DFT results

Task: estimate the PBEsol result for Al3P2Sb (I-4m2, No. 119) ((001) plane strained biaxially by +0.8%).
Answer: CBM effective mass 0.33 m₀

Q: What does PBE0 give for GaSb (gallium antimonide)?
A: The theoretical minimum vertical band gap is 1.643 eV.
As measured, it has a band gap of 0.81 eV (zincblende, 4 K).

Q: What does MACE-MPA-0 (machine-learned potential) give for NiAs-type SnAu (6 GPa)?
A: The average volume per atom is 22.3 Å^3/atom.
As measured, SnAu (P63/mmc) at ambient pressure has a volume of 22.35 Å³/atom (diffraction).

Task: estimate the PBEsol result for α-potassium bifluoride (I4/mcm, No. 140) (8 GPa) (remark: doubtful; without LO-TO splitting).
Answer: highest phonon wavenumber at q = 0 (without LO–TO splitting) 1947 cm-1
Experiment gives KHF2 (I4/mcm) at ambient pressure a highest zone-centre phonon of 1450 cm⁻¹ (infrared absorption between 90 and 293 K).

Task: estimate the PET-OMAD-S (machine-learned potential) result for ZnCdTe2 (P-4m2, No. 115).
Answer: K_0 43 GPa

Q: What does PET-OMat-S (machine-learned potential) give for SrIr2 (Fd-3m)?
A: The average volume per atom is 19.4 Å^3/atom.

Q: What does LDA give for RuTaSb (F-43m, No. 216)?
A: The minimum optical phonon frequency ω_min at the Γ point (imaginary modes negative) is 165.4 cm-1.

Q: What does r²SCAN give for WNbCN (P3m1, No. 156)?
A: The average volume per atom is 10.7 Å^3/atom.

Q: What does PW91 give for TiH2 (titanium hydride) (P42/mnm, No. 136) (remark: doubtful: it includes the strain energy of another functional's geometry)?
A: The energy relative to the fluorite phase is 198.7 meV atom⁻¹.

Q: What does HSE06 give for K2Mg2SbP (Imma) (remark: doubtful: it includes the strain energy of another functional's geometry)?
A: The E_mix (ref. KMgSb and KMgP, both P4/nmm) is 16.44 meV atom⁻¹.

Task: estimate the PBE+D4 result for In (indium) (I4/mmm, No. 139).
Answer: theoretical bandgap energy 0.00 eV
As measured, In (I4/mmm) has a band gap of 0 eV (a metal, no gap).

Q: What does PBE give for w-BN (P63mc) (at 10 GPa)?
A: The hole effective mass m_h* harmonically averaged over directions is 0.696 m₀.